In2At3 (I41/amd)
functional: DFT-PBEsol
remark: doubtful: the k-mesh, or the interpolation on it, may be too coarse
average DOS within approximately ±0.2 eV of the Fermi level: 0.179 states/eV per atom

Sn5Si7 (Cm, No. 8), under 3 GPa pressure
functional: SG4
average DOS within approximately ±0.4 eV of the Fermi level: 0.161 states/eV per atom

Al2S2Te (I41md, No. 109)
functional: WC
calculated VBM–CBM gap: 2.56 eV

CsAuC2 (P4/mmm, No. 123)
functional: DFT (LDA)
remark: without LO-TO splitting
highest Γ-point phonon frequency: 2030 cm-1
lab value: highest zone-centre phonon = 1993 cm⁻¹ (powder, Raman)

WAgPtNi (I-4m2, No. 119)
functional: DFT-PBEsol
average DOS within approximately ±0.2 eV of the Fermi level: 0.810 states/eV per atom
mean Fermi velocity ⟨v_F⟩: 2.710 10⁵ m/s
arithmetic mean of the Voigt and Reuss shear moduli: 76.10 GPa
aggregate Young's modulus Y (VRH): 207.4 GPa
elastic stiffness coefficient c11: 298.6 GPa
elastic stiffness coefficient c12: 226.9 GPa

GeSi3 (P-4m2, No. 115), ε_[100] = +1.6%, uniaxial
functional: DFT-r2SCAN
elastic strain energy: 2.613 meV atom⁻¹
tension-positive uniaxial stress: 2.592 GPa

Ba2PbV6O18 (C222)
functional: WC
remark: doubtful: it includes the strain energy of another functional's geometry
mixing energy relative to BaV2O6 and PbV2O6 in the C222 structure: 4.349 meV atom⁻¹

Ba2MgF6 (I4/mmm, No. 139)
functional: PET-MAD-S 1.6+D3(BJ) (machine-learned potential)
lowest zone-centre optic mode frequency (negative when imaginary): 84.34 cm-1

HfTi2O6 (P-31m, No. 162)
functional: DFT-r2SCAN
E_f: -3.45 eV/atom

CsOsF6 (R-3)
functional: DFT-PBEsol
remark: doubtful: two programs disagree under PBEsol
average volume per atom: 18.4 A^3/atom

SiGe7 (P-4m2), -3% uniaxial strain along [110]
functional: GFN1-xTB (tight binding)
elastic strain energy: 4.480 meV atom⁻¹
tension-positive uniaxial stress: -1.854 GPa

BaCaLi2Zn2 (P-3m1)
functional: DFT-r2SCAN
average volume per atom: 27.5 A^3/atom

MgMoO4 (C2/c)
functional: DFT-r2SCAN
remark: doubtful: two programs disagree under PBEsol
a-axis length: 10.78 Å
conventional-cell β: 113.5 °
average distance from the Mg site to its 2 nearest neighbors: 1.984 Å

NbRuSi (P-6m2, No. 187), biaxially strained by +1% in the (10-10) plane
functional: DFT-r2SCAN
remark: without LO-TO splitting
highest Γ-point phonon frequency: 368 cm-1

Sr5Al (R32, No. 155), at the lattice parameters of Sr5Mg
functional: DFT-HSE06
remark: doubtful: the average over energy may be far from the value at the Fermi level itself, and can even change the other way
average DOS within approximately ±0.2 eV of the Fermi level: 1.024 states/eV per atom

Rh3PdGa2 (P-3m1, No. 164)
functional: PET-OMat-S (machine-learned potential)
arithmetic mean of the Voigt and Reuss shear moduli: 54.43 GPa
aggregate Young's modulus Y (VRH): 148.7 GPa
elastic stiffness coefficient c11: 274.8 GPa
elastic stiffness coefficient c12: 173.6 GPa
elastic stiffness coefficient c13: 114.0 GPa
elastic stiffness coefficient c33: 310.1 GPa

Pb4ZnS4Se (R3m, No. 160)
functional: r2SCAN+rVV10
conduction-band effective mass: 0.81 m_e

Gd3GaO (P-4m2, No. 115)
functional: DFT-PBEsol
bulk modulus K: 87 GPa

MgSn5 (R32, No. 155)
functional: rev-vdW-DF2
average DOS within approximately ±0.2 eV of the Fermi level: 0.532 states/eV per atom

TaNbAl (I4mm, No. 107)
functional: DFT-r2SCAN
calculated VBM–CBM gap: 0.00 eV

GaAl2AsSb2 (P3m1, No. 156)
functional: DFT-r2SCAN
remark: doubtful
lattice thermal conductivity κ_L along c at 300 K: 14.21 W/m·K

Sn2SiC (P3m1, No. 156), ε_[0001] = +1%, uniaxial
functional: DFT-PBEsol
average volume per atom: 21.2 A^3/atom

Ta5Mo (P-3m1, No. 164)
functional: EAM (force field)
lowest zone-centre optic mode frequency (negative when imaginary): 94.91 cm-1

MgCdSc8Zr2 (I4/mmm, No. 139), biaxially strained by +0.8% in the (110) plane
functional: DFT-PBEsol
average DOS within approximately ±0.4 eV of the Fermi level: 1.415 states/eV per atom
elastic strain energy: 1.266 meV atom⁻¹
average in-plane stress (σ_xx + σ_yy)/2 (tensile > 0): 1.035 GPa